Calculated properties

PET-OMat-S (machine-learned potential) run on monoclinic zinc pyroarsenate (Zn2As2O7) [C2/m], -1% biaxial strain in the (010) plane finished: volume per atom = 12.4 A^3/atom; vs experimental value: unstrained Zn2As2O7 (C2/c): volume 12.13 Å³/atom (240 K, diffraction)
r²SCAN run on cubic Ga4As3P [P-43m], on the lattice of Al4As3P finished: CBM effective mass = 0.07 mₑ; vs experimental value: GaP0.25As0.75 (alloy, F-43m): electron mass 0.15 m_e (5.7e+18 carriers per cm³, 300 K, n-type, reflectivity and Faraday rotation)
GGA-PBEsol run on monoclinic SnSi5 [P2_1/m], +2% biaxial strain in the (001) plane, other dimensions held finished: energy relative to the unstrained structure = 10.53 meV per atom, average in-plane stress (σxx + σyy)/2 (tensile > 0) = 3.698 GPa
PET-OMat-S (machine-learned potential) run on orthorhombic lithium metasilicate (Li2SiO3) [Cmc2_1], -0.8% biaxial strain in the (100) plane finished: energy relative to the unstrained structure = 0.610 meV per atom, average in-plane stress (σxx + σyy)/2 (tensile > 0) = -1.246 GPa
PET-OMat-S (machine-learned potential) run on cubic LiCaTiH6 [F-43m] finished: volume per atom = 11.6 A^3/atom
GGA-PBE run on monoclinic HfTiGeSi3 [C2], -1.2% biaxial strain in the (001) plane finished: volume per atom = 15.4 A^3/atom
PBEsol+D3(BJ) run on hexagonal Cs2Zn2Cl3Br3 [P-6m2], +1.2% biaxial strain in the (10-10) plane finished: energy relative to the unstrained structure = 1.133 meV per atom, average in-plane stress (σxx + σyy)/2 (tensile > 0) = 0.530 GPa
r²SCAN run on monoclinic In5Ga3Te8 [C2], +0.75% shear strain between [100] and [010] finished: calculated Eg = 0.44 eV
PBE0 run on rhombohedral sodium thioarsenite (Na3AsS3) [R3c] finished: calculated lowest direct bandgap = 4.011 eV
GGA-PBEsol run on WSTe, sheet, +0.5% biaxial strain in its plane (remark: doubtful) finished: VBM depth below vacuum = 4.31 eV
GGA-PBEsol run on CaGa2PbO6 [R-3], at 3 GPa finished: CBM effective mass = 0.37 mₑ
MACE-MPA-0+D3(BJ) (machine-learned potential) run on monoclinic Hf2TiVO8 [Cm], +2.4% biaxial strain in the (001) plane finished: energy relative to the unstrained structure = 10.71 meV per atom, average in-plane stress (σxx + σyy)/2 (tensile > 0) = 4.992 GPa
vdW-DF-C09 run on rhombohedral PbCdSSe [R3m], +3% biaxial strain in the (0001) plane finished: harmonic mean of the directional hole effective masses = 0.534 mₑ, energy relative to the unstrained structure = 13.59 meV per atom, average in-plane stress (σxx + σyy)/2 (tensile > 0) = 2.859 GPa
r²SCAN run on tetragonal strontium iron niobate (Sr2FeNbO6) [P4/mmm], +3% biaxial strain in the (110) plane finished: a-axis lattice constant = 3.985 Å, cell parameter along the c axis = 8.299 Å, density = 5.298 g/cc, ⟨dNN⟩ = 2.130 Å, shortest Nb–neighbor distance in the first coordination shell = 1.979 Å, distance from Nb to its farthest first-shell neighbor = 1.993 Å
HSE run on orthorhombic HfZr2GeO8 [Amm2] finished: calculated Eg = 3.95 eV
GGA-PBE run on cubic Ba2SnTiO6 [Fm-3m], -3% uniaxial strain along [110] (remark: doubtful) finished: harmonic mean of the directional hole effective masses = 1.109 mₑ
GGA-PBEsol run on Mn2FeSb [F-43m] (remark: doubtful) finished: mean density of states in a window of roughly ±0.2 eV centred on EF = 0.856 states/eV per atom, ⟨vF⟩ = 1.540 10⁵ m/s, spin polarization ratio near the Fermi energy = 95.00 %, largest on-site spin moment = 2.803 μB, Voigt–Reuss–Hill shear modulus = 88.95 GPa, Hill-averaged Young's modulus = 231.2 GPa
r²SCAN run on rhombohedral Ga2TeS [R-3m], -1% biaxial strain in the (10-10) plane finished: a-axis lattice constant = 4.010 Å, cell parameter along the c axis = 18.95 Å, density = 5.761 g/cc, ⟨dNN⟩ = 2.684 Å, shortest S–neighbor distance in the first coordination shell = 2.628 Å, distance from S to its farthest first-shell neighbor = 2.852 Å
DFT-LDA run on hexagonal ZnCo6P4 [P-6m2], on the lattice of MgCo6P4 finished: calculated Eg = 0.00 eV
PW91 run on monoclinic VPtSe2Te2 [P2/m], on the lattice of WPtSe2Te2 finished: mean density of states in a window of roughly ±0.2 eV centred on EF = 0.523 states/eV per atom, spin polarization ratio near the Fermi energy = 40.81 %, largest on-site spin moment = 1.470 μB
SevenNet-l3i5 (machine-learned potential) run on MgCd3Cu2O6 [P3m1] finished: formation energy = -1.05 eV atom⁻¹
GGA-PBE run on Cr3Si-type Nb3Pt, -1% uniaxial strain along [110] finished: mean density of states in a window of roughly ±0.2 eV centred on EF = 1.209 states/eV per atom
PET-OMAD-S+D3(BJ) (machine-learned potential) run on trigonal W2S3Se [P3m1], +0.5% biaxial strain in the (0001) plane finished: volume per atom = 17.2 A^3/atom
PET-OMat-S (machine-learned potential) run on TaNbN2 [P-6m2] finished: bulk modulus = 331 GPa